compound & symmetry & case & theory & remark & result & lab value \\
\hline
Ge1 Nb1 Si1 Ti1 & Pmm2, orthorhombic & - & DFT-HSE06 & doubtful & formation energy -0.4 eV per atom & - \\
K3 Nb1 Se4 & I-43m, cubic & - & DFT-PBEsol & - & hole mass (harmonic mean over directions) 0.943 m_e; elastic constant C11 38.25 GPa; elastic constant C12 5.17 GPa; elastic constant C44 -3.88 GPa & - \\
Mg1 O8 Y4 Zn1 & F-43m, cubic & - & optPBE-vdW & - & bulk modulus 117 GPa & - \\
hexagonal La2O3 & P-3m1 & - & DFT-r2SCAN & - & lowest optical phonon at the zone centre (negative if imaginary) 102.2 cm⁻¹; mean lattice thermal conductivity at 300 K 4.191 W/(m K); lattice thermal conductivity across the c axis at 300 K 4.223 W/(m K); lattice thermal conductivity along the c axis at 300 K 4.128 W/(m K); mean lattice thermal conductivity at 300 K with a single isotope of each element 4.192 W/(m K) & - \\
MgY2F8 & C2/m & +1.5% uniaxial strain along [010] & PET-OMat-S (machine-learned potential) & - & volume 14 Å³ per atom & - \\
Ca1 Hf2 N4 Sr1 & P4mm, tetragonal & - & DFT-HSE06 & - & computed smallest direct gap 2.748 eV & - \\
Pd3 Ta1 & Pmmn, orthorhombic & - & DFT-HSE06 & - & formation energy -0.6 eV per atom & Pd3 Ta1 (I4/mmm): formation enthalpy -144.4 kJ/mol (direct synthesis calorimetry at 1473 K) \\
wurtzite cadmium telluride & P6$_3$mc, hexagonal & - & DFT-HSE06 & - & volume 35 Å³ per atom & CdTe (F-43m): volume 34.01 Å³/atom (diffraction) \\
Au1 Ba1 Zn2 & R-3m, rhombohedral & using the BaPdZn$_2$ cell parameters & DFT-r2SCAN & without LO-TO splitting & highest zone-center phonon frequency 176 cm⁻¹ & - \\
cadmium sulphide (CdS) & P6$_3$mc, hexagonal & external pressure of 6 GPa & SevenNet-l3i5 (machine-learned potential) & - & volume 24 Å³ per atom & CdS (F-43m) at ambient pressure: volume 24.81 Å³/atom (diffraction) \\
Cd1 Pb4 S5 & Immm, orthorhombic & - & DFT (LDA) & without LO-TO splitting & highest zone-center phonon frequency 248 cm⁻¹ & - \\
Hf1 Ni1 S4 Zr1 & Cm, monoclinic & (001) biaxial strain, ε = -1% & DFT-HSE06 & - & computed smallest direct gap 0.819 eV; energy relative to the unstrained cell 2.109 meV/atom; mean in-plane stress, positive in tension -1.763 GPa & - \\
C4 Nb1 Ta1 W2 & Pmmm, orthorhombic & using the Ti$_2$TaNbC$_4$ cell parameters & DFT-r2SCAN & - & mean distance to the nearest neighbour 2.190 Å; mean distance from the W site to its 6 nearest neighbours 2.204 Å & - \\
SrCaAuCu & Amm2 & - & DFT-r2SCAN & - & density 6.045 g/cm³; mean distance to the nearest neighbour 2.884 Å; lattice constant a 4.488 Å; lattice constant b 4.283 Å; lattice constant c 11.10 Å; mean distance from the Cu site to its 2 nearest neighbours 2.646 Å & - \\
Mg1 O6 W1 Zn2 & R3, rhombohedral & - & DFT-PBEsol & - & lattice constant a 5.166 Å; lattice constant c 13.81 Å; density 6.789 g/cm³; mean distance to the nearest neighbour 1.913 Å & - \\
Heusler ScCu$_2$In & Fm-3m, cubic & (001) biaxial strain, ε = -1% & DFT-HSE06 & - & density of states within about 0.2 eV of the Fermi level 0.281 states/eV per atom; mean Fermi velocity 7.362 10⁵ m/s; energy relative to the unstrained cell 1.337 meV/atom; mean in-plane stress, positive in tension -1.259 GPa & - \\